Calculated properties

Q: What does hybrid DFT (HSE06) give for the manganese boride MnB2 (#191) (uniaxial strain ∥ [0001]: -1.2%)?
A: The average DOS within approximately ±0.4 eV of the Fermi level is 0.066 states/eV per atom and the largest single-site spin moment (m_max) is 3.226 Bohr magnetons.
As measured, unstrained MnB2 (P6/mmm) has an ordered moment of 2.6 μB (powder, for Mn, neutron diffraction).

Q: What does rMS-RPBEl give for the zirconium nickel silicide Zr2Ni12Si7 (#147)?
A: The average DOS within approximately ±0.4 eV of the Fermi level is 0.512 states/eV per atom.

Q: What does DFT (r2SCAN) give for the vanadium molybdenum selenide V2MoSe8 (#35)?
A: The average DOS within approximately ±0.4 eV of the Fermi level is 0.381 states/eV per atom.

Q: What does DFT (r2SCAN) give for Cu4Ag2Al9 (P-1)?
A: The average DOS within approximately ±0.4 eV of the Fermi level is 0.296 states/eV per atom and the energy relative to the C2 ordering is 0.171 meV atom⁻¹.